Task: estimate the GGA-PBE result for MnFeCoPd (Amm2) (-3% biaxial strain in the (001) plane).
Answer: DOS within ~0.2 eV of E_F 0.841 states/eV per atom, spin polarisation of the electronic states near the Fermi level -58.17 %, largest on-site spin moment 3.497 μ_B, energy difference ΔE with respect to the unstrained lattice 24.00 meV per atom and direction-averaged in-plane stress σ_ip (positive for tension) -10.18 GPa

Task: estimate the GGA-PBE result for Sn2GeSi (P3m1).
Answer: bulk elastic modulus 50 GPa

Q: What does PET-OMat-S (machine-learned potential) give for monoclinic ordered Sn0.5Ge3.5Hf3 (C2/m) (remark: doubtful: it relaxed to a cell whose proportions differ from the given one's by over 8%)?
A: The cell volume per atom is 19.5 Å3/atom.

Task: estimate the RPBE result for cubic Sn3N4 (I-43d) (remark: doubtful: it includes the strain energy of another functional's geometry).
Answer: E_f 0.52 eV atom⁻¹

Task: estimate the LDA result for hexagonal ReSnSe4 (P-6m2).
Answer: cell volume per atom 22.0 Å3/atom

Q: What does GGA-PBE give for rock-salt TaC (Fm-3m)?
A: The cell volume per atom is 11.2 Å3/atom.
In experiments on it, the volume is 11.04 Å³/atom (diffraction).

Task: estimate the LDA result for TaW7N8 (Fmm2).
Answer: cell volume per atom 10.0 Å3/atom

Task: estimate the GGA-PBE result for In4Al2P3As3 (P3m1).
Answer: calculated VBM–CBM gap 0.41 eV

Task: estimate the HSE result for a two-dimensional (2D) nanosheet of WMoS3Se (remark: doubtful).
Answer: EA 4.09 eV

Q: What does r²SCAN give for rhombohedral CsHgAs3O6 (R3) (under biaxial strain of -1% in the (0001) plane)?
A: The lattice parameter a is 9.704 Å, the lattice constant c is 7.992 Å, the calculated density is 5.001 g cm⁻³, the mean distance to the closest neighbouring atom is 1.905 Å, the smallest first-neighbour distance of oxygen is 1.679 Å and the longest O–X distance (X = first-shell neighbor) is 1.823 Å.

Q: What does MACE-MPA-0+D3(BJ) (machine-learned potential) give for monoclinic ordered Ge0.25Si0.75O2 (C2)?
A: The cell volume per atom is 14.3 Å3/atom.

Q: What does GGA-PBEsol give for rhombohedral ordered In0.2Ga0.8P (R3m) (P = 1.5 GPa)?
A: The volume change is -1.788 %.